We ran DFT-PBEsol on SiSn [Cm] (at 1.5 GPa) and found that its volume is 26.0 Å³/atom.
We ran vdW-DF2 on BaCu2Ga2 [I4/mmm] and found that its volume is 23.8 Å³/atom.
When MgMnC2O6 [R-3] (-0.5% biaxial strain in the (10-10) plane) is calculated with PET-OMat-S (machine-learned potential), the volume is 10.1 Å³/atom.
We ran PET-OMAD-S (machine-learned potential) on AlIn3N4 [P-43m] and found that its volume is 14.1 Å³/atom.
When Li2AlGaS3Se [P1] is calculated with rVV10, the volume is 21.0 Å³/atom.
When NdCoSi3 [I4mm] is calculated with DFT-r2SCAN, the volume is 16.1 Å³/atom.
We ran DFT-r2SCAN on Ta2Cu [Fmmm] and found that its volume is 15.9 Å³/atom.
When Ca2Cl3F [Pmn2_1] is calculated with DFT-r2SCAN, the volume is 21.3 Å³/atom.
We ran DFT-PBEsol on GaAl2PAs2 [I-4m2] and found that its volume is 22.0 Å³/atom.
We ran DFT-r2SCAN on InAl3Sb4 [Amm2] and found that its volume is 30.8 Å³/atom.
Measurements on unstrained In2Te5 (C2/c) find a volume of 35.19 Å³/atom (diffraction). We ran HSE12s on diindium pentatelluride [I4/m] (-4.5% biaxial strain in the (001) plane) and found that its volume is 33.2 Å³/atom.
We ran DFT (LDA) on W2Mo2Ge3Si5 [P4mm] and found that its volume is 13.7 Å³/atom.
When Cu6MgAl [Fm-3m] is calculated with EAM (force field), the volume is 14.0 Å³/atom.
We ran rigid-ion Morse (force field) on Mg5ZnO6 [R32] (-0.5% biaxial strain in the (0001) plane) and found that its volume is 11.1 Å³/atom.
When AgBTeSe [I2_12_12_1] is calculated with OFR2, the volume is 21.2 Å³/atom.
When La2AsS [P4/mmm] is calculated with DFT-r2SCAN, the volume is 27.7 Å³/atom.
We ran DFT-r2SCAN on Al3P2As [P3m1] (+1.5% biaxial strain in the (0001) plane) and found that its volume is 21.7 Å³/atom.
When TiV5C3 [R3] is calculated with r2SCAN+SOC, the volume is 11.1 Å³/atom.
Measurements on LaGaO3 (R-3c) find a volume of 11.91 Å³/atom (diffraction). We ran PET-OMAD-S (machine-learned potential) on rhombohedral LaGaO3 [R-3c] and found that its volume is 11.9 Å³/atom.
We ran DFT-r2SCAN on InGaTlSb3 [Cc] and found that its volume is 33.7 Å³/atom.
We ran DFT-PBEsol on Na2CaSnSTe3 [Cm] (+1% biaxial strain in the (100) plane) and found that its volume is 36.6 Å³/atom.
We ran DFT-HSE06 on TaNbAsP [Pc] and found that its volume is 16.4 Å³/atom.
We ran DFT-PBEsol on Hg3SSe2 [P31m] and found that its volume is 27.6 Å³/atom.
We ran rVV10 on HSbS2 [C2/m] (+1.6% biaxial strain in the (010) plane) and found that its volume is 22.2 Å³/atom.
Experimentally, unstrained Mg3BN3 (P63/mmc) has a volume of 12.46 Å³/atom (diffraction). We ran r2SCANh on Mg3BN3 [P63/mmc] (-1.5% biaxial strain in the (0001) plane) and found that its volume is 12.0 Å³/atom.
In experiments on Ti3C2Si (P63/mmc), the volume is 11.89 Å³/atom (diffraction). When Ti3C2Si MAX phase is calculated with DFT-HSE06, the volume is 11.8 Å³/atom.
When Y2In2GaN5 [R-3m] (-0.75% biaxial strain in the (10-10) plane) is calculated with DFT-PBEsol, the volume is 12.5 Å³/atom.
We ran rSCAN on CsRbTe [P42/mmc] and found that its volume is 56.6 Å³/atom.
As measured, unstrained AuAl2 (Fm-3m) has a volume of 18.00 Å³/atom (diffraction). When purple plague (AuAl2) [Fm-3m] (-1% biaxial strain in the (111) plane) is calculated with HSEsol+SOC, the volume is 17.6 Å³/atom.
When PtIr2Cu3 [P-6m2] (+2.25% biaxial strain in the (0001) plane) is calculated with MACE-MPA-0 (machine-learned potential), the volume is 13.9 Å³/atom.
When Zr5Co [P4/mmm] is calculated with DFT-r2SCAN, the volume is 20.7 Å³/atom.
When InAlB2N4 [Pm] (-0.75% uniaxial strain along [001]) is calculated with PET-MAD-S 1.6 (machine-learned potential), the volume is 9.0 Å³/atom.